First-principles data

Compound  Symmetry  Case  experimental value  Theory  Remark  Result
rhombohedral Bi2S3  R-3c  +1.6% [0001] uniaxial strain, lateral dimensions fixed  Bi2S3 (Pnma): smallest direct gap = 1.7 eV (electrodeposited film)  HSE  -  calculated smallest direct gap 1.962 eV; energy relative to the unstrained cell 1.156 meV/atom; uniaxial stress, positive in tension 0.827 GPa
tetragonal AlKF2Cl2  P4/mmm  -  -  r2SCAN-L  -  calculated band gap 5.78 eV
monoclinic Y3LaSb2Se2  Pm  -1.5% (100) biaxial strain, out-of-plane dimension fixed  -  GGA-PBEsol  without LO-TO splitting  top optical phonon 204 cm⁻¹
rhombohedral CO2  R-3c  P = 3 GPa  -  r2SCAN+D3(BJ)  -  lowest optical phonon at the zone centre (negative if imaginary) 49.06 cm⁻¹
tetragonal MnLaAs  P4/nmm  -  -  vdW-DF-C09  -  energy of formation -0.64 eV per atom
TiNbN  P4/nmm  -  -  PET-OMat-S (machine-learned potential)  -  bulk modulus 214 GPa
WO3  Pm-3m  +4.5% shear strain between [001] and [110]  unstrained WO3 (P21/c): smallest direct gap = 3.5 eV (direct optical gap, photoelectrochemical)  HSE  -  calculated smallest direct gap 2.704 eV; energy relative to the unstrained cell 6.709 meV/atom; shear stress 3.536 GPa
rhombohedral Pt3Sr2Ge  R-3m  -  -  GGA-PBEsol  -  volume 19.5 Å³ per atom
ScTlS2  R-3m  -  -  vdW-DF3-opt1  -  volume 22.5 Å³ per atom
tetragonal CuTi4Sc  P4/mmm  -  -  PET-MAD-S 1.6 (machine-learned potential)  doubtful: it relaxed to a cell whose proportions differ from the given one's by over 8%; without LO-TO splitting  top optical phonon 264 cm⁻¹
orthorhombic AlSc2N3  Immm  P = 5 GPa  -  r²SCAN  without LO-TO splitting  top optical phonon 655 cm⁻¹
tetragonal Ag2SrO2  I41/amd  -  -  r²SCAN  -  calculated smallest direct gap 1.793 eV
monoclinic ZnSr2O2Br2  C2/m  -  -  GGA-PBEsol  -  mean electronic relative permittivity 3.885; long-wavelength refractive index (mean over directions) 1.971
trigonal W5Ta4  P-3m1  -  -  optB88-vdW  -  volume 16.8 Å³ per atom
FeSi-type MnSi  -  -  ordered moment = 0.4 μB (cubic B20, for Mn, 0 K)  PBEsol+SOC  -  density of states within about 0.2 eV of the Fermi level 0.686 states/eV per atom; largest spin moment on one atom 1.046 μB; largest orbital moment on one atom, in size 0.033 μB
orthorhombic VHfN2  Pmmn  -  -  HSE  not the ground state; doubtful  density of states within about 0.2 eV of the Fermi level 0.286 states/eV per atom
Cs2SnHgCl6  R-3  -  -  GGA-PBEsol  -  energy of formation -1.39 eV per atom
orthorhombic BiCd6Ba2Sb  Amm2  same cell size and shape as Ba2In6BiSb  -  r²SCAN  -  density of states within about 0.2 eV of the Fermi level 0.235 states/eV per atom
orthorhombic BiNO2F6  Cmmm  P = 6 GPa  -  SevenNet-l3i5+D3(BJ) (machine-learned potential)  -  volume 12.4 Å³ per atom
Al5P2AsSb2  I-4m2  -  -  GGA-PBEsol  -  elastic constant C33 98.50 GPa; elastic constant C44 44.97 GPa; Poisson's ratio (Hill average) 0.277; Vickers hardness (empirical estimate) 5.424 GPa; longitudinal speed of sound in a polycrystal 5.733 km/s; transverse speed of sound in a polycrystal 3.183 km/s
tetragonal Na2RbCsS2  P4mm  -  -  HSE12  -  calculated smallest direct gap 3.793 eV
CaPdGeSi2  I4mm  -  -  mBEEF  -  calculated band gap 0.00 eV
MgZnSe2  Cm  -  -  HSE  -  mean electron mass 0.17 electron masses
Ta2MoCO2  Pm  -  -  PBEsol+DMFT  -  largest lasting moment of a d shell in the paramagnet 0.349 μB; largest instantaneous moment of a d shell 1.753 μB; mass enhancement of the quasiparticles 1.268